We ran DFT-PBE on a neutral O interstitial in LiBa3Ru2O9 (P63/mmc) (30-atom cell) (remark: not the ground state; doubtful) and found that its DOS near EF (about ±0.4 eV) is 0.373 states/eV per atom, its spin polarization near the Fermi level is 15.01 %, its total spin magnetic moment of the cell is 3.655 μ_B and its maximum atom-resolved spin moment is 1.053 μ_B.

When YNbO4 (C2/c) is measured, a = 7.645, b = 10.999, c = 5.317 Å (structure refinement by Weitzel & Schröcke, on the paper's own axes) and the density is 5.52 g/cm³. When fergusonite YNbO4 (C2/c) is calculated with DFT-PBE, the a-axis length is 7.140 Å, the unit cell dimension b is 11.09 Å, the lattice parameter c is 5.128 Å, the mass density is 5.410 g cm⁻³, the mean nearest-neighbour distance is 1.960 Å and the β angle of the conventional unit cell is 132.0 °.

When a (101̄0)-oriented rhombohedral ordered Mg₀.₅Zn₀.₅O surface (R3̄m) (3.5 Å film) is calculated with DFT-PBEsol, the electron affinity χ is 4.0 eV.

When substitutional Al on the Sn site in orthorhombic F4 Pb1 Sn1 (C222₁) (1 in 4) is calculated with DFT-PBEsol (remark: doubtful: the moment doesn't fit the electron count, so bands are partly filled on this k-mesh), the total spin magnetic moment of the cell is 0.704 μ_B and the maximum atom-resolved spin moment is 0.034 μ_B.

We ran DFT-PBE on a neutral vacancy on the O sublattice (site 4 of 5) in orthorhombic O6 Pb2 Sn1 Ti1 (Pmm2) (30-atom cell, from the pure elements) and found that its formation energy is 2.9 eV.

We ran PBE+D3 on substitutional Bi on the Se site in hexagonal Ga1 In1 Se1 Te1 (P6̄m2) (25% Bi) and found that its computed HOMO-LUMO gap is 0.000 eV.

We ran MACE-MPA-0 (machine-learned potential) on monoclinic Ge1 Lu2 O7 Si1 (Cm) and found that its GH is 61.27 GPa, its isotropic Young's modulus in the Voigt–Reuss–Hill (VRH) scheme is 161.5 GPa and its maximum phonon frequency at Γ (simulation cell) is 993.7 cm-1.

We ran PBE0@PBE on rhombohedral Lu1 Na1 S2 (R3̄m) and found that its computed largest spacing between adjacent energy levels near the Fermi level is 4.210 eV and its computed HOMO-LUMO gap is 4.210 eV.

We ran DFT-PBE on a (112̄0)-oriented rhombohedral Cl4 La1 Rb1 surface (R3̄m) (5.1 Å film) and found that its mean nearest-neighbour distance is 2.847 Å, its distance between the top and bottom atomic planes of the slab is 3.431 Å and its min. internuclear distance is 2.737 Å.

We ran DFT-r2SCAN on substitutional Bi on the S site in trigonal Cd3 S2 Se1 (P3̄m1) (25% Bi) and found that its DOS near EF (about ±0.4 eV) is 0.113 states/eV per atom.

When Ga substituting for Si in Li4Rh2HgSi (R3m) (1 in 4) is calculated with PET-MAD-S 1.6 (machine-learned potential), the substitution energy is 0.3 eV.

When RhCo2Pt3 (P4/mmm) is calculated with DFT (LDA), the magnetic moment per atom is 0.8 μB/atom.

We ran PET-OMat-S (machine-learned potential) on substitutional Sn on the In site in rhombohedral Al1 Ga2 In1 O6 (R3) (1 in 4) and found that its substitution energy is 1.0 eV.

We ran DFT (LDA) on substitutional Sb on the S site in trigonal ordered MoS₀.₅Te₁.₅ (P3m1) (1 in 4) and found that its substitution energy is 2.0 eV.

We ran rev-vdW-DF2 on the (11-20) surface of GeC5 (P3m1) (4.1 Å film) and found that its vacuum work function is 5.4 eV.

We ran DFT-r2SCAN on substitutional In on the Ti site in orthorhombic O4 Ru1 Ti1 (Cmmm) (1 in 4) and found that its substitution energy is 5.0 eV.

Experimentally, Ag (P63/mmc) has a volume of 17.81 Å³/atom (diffraction). We ran DFT-PBE on hcp Ag (P6₃/mmc) and found that its V/N is 18 A^3/atom.

Experimentally, CuGaSe2 (I-42d) has a volume of 21.76 Å³/atom (293 K, diffraction). When chalcopyrite CuGaSe₂ is calculated with PET-OMat-S (machine-learned potential), the V/N is 23 A^3/atom.

We ran PBEsol+D3(BJ) on a neutral vacancy on the Al sublattice (site 1 of 2) in trigonal Al2 Ga1 Sb3 (P3m1) (24-atom cell, from the pure elements) (remark: doubtful: it includes the strain energy of another functional's geometry) and found that its formation energy is 2.6 eV.

When a (0001)-oriented beta-Ge₃N₄ surface (P6₃/m) (6.2 Å film) is calculated with DFT-HSE06, the computed E_gap is 2.2 eV.

We ran DFT-PBE on orthorhombic Mg1 Sn1 (Pmmn) and found that its DOS near EF (about ±0.2 eV) is 0.467 states/eV per atom.

When rhombohedral ordered In₀.₈Al₀.₂P (R3m) is calculated with PBE+D4, the GH is 33.81 GPa, the isotropic Young's modulus in the Voigt–Reuss–Hill (VRH) scheme is 87.16 GPa, the c11 is 120.7 GPa and the c12 is 46.04 GPa.

We ran DFT-HSE06 on Au2P3 (C2/m) and found that its computed HOMO-LUMO gap is 0.091 eV.

We ran optB88-vdW on a (001)-oriented orthorhombic Hf1 O2 surface (Pbca) (15.2 Å film) (remark: doubtful: it includes the strain energy of another functional's geometry) and found that its E_surf is 2.1 J/m².

Experimentally, Mg3 O8 P2 (farringtonite, P21/c) has a density of 2.76 g/cm³. We ran DFT-PBEsol on rhombohedral Mg3 O8 P2 (R3̄m) and found that its mass density is 3.470 g cm⁻³, its mean nearest-neighbour distance is 1.646 Å, its a-axis length is 5.194 Å, its lattice parameter c is 16.15 Å and its mean separation ⟨d⟩ between magnesium and its 6 closest neighbors is 2.242 Å.

When tetragonal Ag1 As2 Cu1 Mg2 (P4̄m2) is calculated with SevenNet-0 (machine-learned potential), the GH is 11.75 GPa, the isotropic Young's modulus in the Voigt–Reuss–Hill (VRH) scheme is 33.53 GPa, the c11 is 100.7 GPa, the c12 is 69.76 GPa, the c13 is 59.70 GPa and the c33 is 108.0 GPa.

When a neutral Ga vacancy (site 2 of 2) in Ga3AlN2As2 (Cmm2) (32-atom cell, from the pure elements) is calculated with RPBE (remark: doubtful: it includes the strain energy of another functional's geometry), the formation energy is 0.5 eV.

When orthorhombic Mo1 Si2 Ti1 (Pmn2₁) is calculated with r2SCAN+rVV10, the DOS near EF (about ±0.2 eV) is 0.438 states/eV per atom.

When cubic Mg1 Mn3 Ni8 Sn4 (Pm3̄m) is calculated with DFT-PBEsol, the DOS near EF (about ±0.4 eV) is 0.615 states/eV per atom, the spin polarization near the Fermi level is -18.22 % and the maximum atom-resolved spin moment is 3.513 μ_B.

Experimentally, undoped O2 Si1 (amorphous, fused silica) has a band gap of 9.0 eV (298 K). We ran PBEsol+D3 on substitutional Ge on the Si site in hexagonal O2 Si1 (P6₃22) (1 in 12) and found that its computed largest spacing between adjacent energy levels near the Fermi level is 5.160 eV and its computed HOMO-LUMO gap is 5.160 eV.

We ran r2SCAN+D3(BJ) on a sheet of MoPI (P63mc) (3 layers) and found that its energy of cleavage is 1.0 J/m².

Measurements on CoSi2 (Fm-3m) find a work function of 4.4 eV. We ran DFT-PBE on the (111) surface of fluorite-type CoSi2 (Fm-3m) (9.2 Å film) and found that its vacuum work function is 5.2 eV.